- hexagonal PtSn: optB88-vdW volume 21 Å³ per atom [lab value: volume = 19.91 Å³/atom (diffraction)]
- Na2SO3 in P-3: LAK volume 13 Å³ per atom [lab value: volume = 13.10 Å³/atom (diffraction)]